Computed values

| crystal | space group | theory | energy of formation [eV/atom] | observed |
|---|---|---|---|---|
| YNiSi₂ | Cmcm | r²SCAN+rVV10 | -0.89 | - |
| Pb₃SnTe₄ | P4/mmm | r²SCAN+rVV10 | -0.43 | - |
| alpha-Sr₂V₂O₇ | - | r²SCAN | -3.03 | - |
| SrSO4 | Cmcm | HSE06 | -2.32 | SrSO4 (Pnma): formation enthalpy -1453.1 kJ/mol (298 K) |
| Ni₃BeSi₂ | P2₁2₁2₁ | r²SCAN | -0.52 | - |
| NaLa₂Ti₆Bi₁₀ | Fmmm | r²SCAN+rVV10 | -0.49 | - |
| Cs₂Au | R3m | r²SCAN+rVV10 | -0.14 | - |
| Co₄Sn₇Ge | Amm2 | r²SCAN | 0.13 | - |
| CuRe₈Te₈Se₈Cl₃₁ | P1 | HSE06+D3 | -0.64 | - |
| Ti4Pt15Bi | R-3m | r²SCAN | -0.76 | - |
| HgPtO₂ | P2₁/c | r²SCAN | -0.47 | - |
| alpha-TiO | - | r²SCAN+U | -2.60 | formation enthalpy -542.6 kJ/mol (298 K, Kubaschewski thermochemical tables) |
| KI | Pm-3m | r²SCAN+rVV10 | -1.65 | KI (NaCl type, Fm-3m): formation enthalpy -78.3 kcal/mol (298 K) |
| Cs₂Ba₄CuZn₄Ge₄Si₂₅ | I4̄ | r²SCAN | -0.20 | - |
| SrMg2Al2N4 | P4/m | r²SCAN | -1.27 | - |
| Rb₂(NO₂)Br | Pmc2₁ | HSE06+D3 | -1.30 | - |